Simulation summary

When Na3Bi (6-layer polytype, P63/mmc) is measured, the band gap is 0.07 eV (film, 3 layers, 4.5 K, scanning tunnelling spectroscopy).
Q: What does HSE06 give for hexagonal trisodium bismuthide [P63/mmc]?
A: The theoretical band gap is 0.26 eV.

Task: estimate the PBEsol result for a 2D sheet of plumbous iodide.
Answer: theoretical band gap 2.46 eV

Task: estimate the SCAN result for TaNbCN [Pmm2] (lattice parameters set to TaWCN values).
Answer: theoretical band gap 0.00 eV

In the lab, BaHf0.5Ti0.5O3 (alloy, amorphous) shows an optical gap of 4.6 eV (film, direct allowed transition fit, spectroscopic ellipsometry).
Task: estimate the r²SCAN0 result for ordered BaHf0.5Ti0.5O3 [Fm-3m].
Answer: theoretical band gap 5.04 eV

Task: estimate the PBEsol result for Cu6AlSn [Pmm2] (+3% uniaxial strain along [001]).
Answer: theoretical band gap 0.00 eV

Q: What does PBEsol give for TiCo6Ge6 [P6/mmm] (-4.5% biaxial strain parallel to (0001), zero out-of-plane strain)?
A: The theoretical band gap is 0.00 eV.

Task: estimate the LDA (VWN) result for ordered MoSe0.5Te1.5 [P3m1].
Answer: theoretical band gap 0.42 eV

Task: estimate the HSE06 result for MgY2O4 [I4/mmm].
Answer: theoretical band gap 4.60 eV

Q: What does HSEsol+SOC give for SbBN2 [R3m] (lattice parameters set to AlBN2 values)?
A: The theoretical band gap is 0.00 eV.

Q: What does HSE06 give for ordered InSe0.5S0.5 [P-6m2] (+3% biaxial strain parallel to (0001), zero out-of-plane strain)?
A: The theoretical band gap is 0.88 eV.

Experiment gives CsBr (CsCl type, Pm-3m) at ambient pressure a band gap of 7.3 eV (mostly low-temperature values).
Q: What does r²SCAN+D3(BJ) give for CsCl-type CsBr [Pm-3m] (at 1.5 GPa)?
A: The theoretical band gap is 5.29 eV.

Task: estimate the r2SCAN result for Sn3Ge4SeTe6 [Cm] (-3% biaxial strain parallel to (001)) (remark: doubtful: the gap is so narrow that the bands may be crossed or inverted).
Answer: theoretical band gap 0.12 eV